Computed values

crystal & symmetry & case & method & remark & result & experimental value \\
\hline
BeZnSTe & R3m, #160 & - & DFT (PBEsol) & without LO-TO splitting & top optical phonon 472 cm⁻¹ & - \\
Ti$_{2}$MoAl$_{5}$ & P4/mmm, #123 & - & PET-OMAD-S (machine-learned potential) & without LO-TO splitting & top optical phonon 342 cm⁻¹ & - \\
SiSn & Imm2, #44 & - & WC & - & volume 28.3 Å³ per atom & - \\
wurtzite InN & P63mc & +1.2% uniaxial strain along [11-20] & GFN1-xTB (tight binding) & - & energy relative to the unstrained cell 0.669 meV/atom; uniaxial stress, positive in tension 1.015 GPa & - \\
wurtzite SiC & - & +1.6% biaxial strain in the (11-20) plane & MEAM (force field) & - & volume 10.6 Å³ per atom & unstrained SiC (P63mc): volume = 10.34 Å³/atom (diffraction) \\
TiTaVC$_{3}$ & I4mm, #107 & - & DFT (PBEsol) & - & density of states within about 0.2 eV of the Fermi level 0.434 states/eV per atom; shear modulus (Hill average) 218.0 GPa; Young's modulus (Hill average) 529.3 GPa; elastic constant C11 593.3 GPa; elastic constant C12 211.8 GPa; elastic constant C13 124.8 GPa & - \\
InGaO$_{3}$ II & - & +1.6% uniaxial strain along [0001] & PBE+D3(BJ) & - & volume 12.0 Å³ per atom & unstrained InGaO3 (P63/mmc): volume = 11.42 Å³/atom (diffraction) \\
SnSiO4 & Cmmm & - & HSE06@PBE & - & calculated smallest direct gap 4.038 eV & - \\